Calculated properties

compound, space group, system, method, volume [Å³/atom], lab value
cubic CdO2, Pa-3, -, HSE, 12.5, -
monoclinic CdSSe5Zn5, Cm, -, DFT-LDA, 22.1, -
trigonal Cd4Hg2STe5, P3m1, -, TM, 32.9, -
rhombohedral GeInSb2, R-3m, -, HISS, 25.6, -
hexagonal CSnYZr, P63mc, -, GGA-PBEsol, 19.4, -
cubic Ba2O6SnZr, Fm-3m, at a pressure of 6 GPa, optB88-vdW, 14.2, -
In2Al3P4Sb, R3m, +2% biaxial strain in the (11-20) plane, PET-OMat-S (machine-learned potential), 25.4, -
rhombohedral GeSc2Zn3, R-3m, -, r²SCAN, 16.7, -
rhombohedral AlGaN5Sc3, R3m, +3% [0001] uniaxial strain, PET-OMat-S (machine-learned potential), 13.5, -
tetragonal CGe2Si5, I-42m, -, PET-OMat-S+D3(BJ) (machine-learned potential), 17.5, -
monoclinic AlAs2GaInP, Cm, -, r²SCAN, 23.7, -
monoclinic Al2La2Se3Te, Pm, -, TPSSh, 25.6, -
tetragonal SiS2, I-42d, +1.6% biaxial strain in the (110) plane, PET-OMAD-S+D3(BJ) (machine-learned potential), 20.6, unstrained SiS2 (I-42d): volume = 21.34 Å³/atom (diffraction)
tetragonal Pd3W, I4/mmm, +2% [110] uniaxial strain, GGA-PBEsol, 14.6, -
L10 MnNi, P4/mmm, -, r²SCAN, 12.4, volume = 11.89 Å³/atom (diffraction)
monoclinic MoSe4W, Cm, -, vdW-DF-cx, 20.2, -
hexagonal Sn2Te, P63/mmc, -, rev-vdW-DF2, 32.2, -
tetragonal Ag2InS4Sc, I-4, -, PET-MAD-S 1.6 (machine-learned potential), 24.4, -
tetragonal AuNbTi, P4/nmm, -, TM, 17.0, -
scheelite-type O4VY, -, under biaxial strain of -3% in the (100) plane, GGA-PBEsol, 11.3, unstrained O4VY (I41/amd): volume = 13.28 Å³/atom (diffraction)
rhombohedral Cd2HgO3, R-3m, -, r²SCAN, 15.1, -
tetragonal K2S, P42/mnm, -, OFR2, 39.4, K2S (Fm-3m): volume = 33.65 Å³/atom (diffraction)
MoCo3Si4, R3, -, GFN1-xTB (tight binding), 13.0, -
Ta2NbSi2C5, P3m1, -, r2SCAN+SOC, 12.6, -
wurtzite AsB, P63mc, at a pressure of 12 GPa, GFN1-xTB (tight binding), 12.2, AsB (F-43m) at ambient pressure: volume = 13.63 Å³/atom (diffraction)
Ba2SrNiO4, C2/c, -, SOGGA, 16.8, -
monoclinic Au8CuMn3, C2/m, -, SevenNet-0 (machine-learned potential), 16.6, -
orthorhombic Co2FeMnNi8, Fmm2, -, MACE-MPA-0 (machine-learned potential), 11.2, -
Fr4SeS5, Cm, -, TM, 34.9, -
hexagonal Co2GeNiSi, P-6m2, at a pressure of 3 GPa, DFT-LDA, 11.5, -
tetragonal CoRu5W2, I4/mmm, -, HISS, 13.3, -
orthorhombic Cl2Pb, -, at a pressure of 2 GPa, PET-OMAD-S (machine-learned potential), 24.1, Cl2Pb (Pnma) at ambient pressure: volume = 25.91 Å³/atom (diffraction)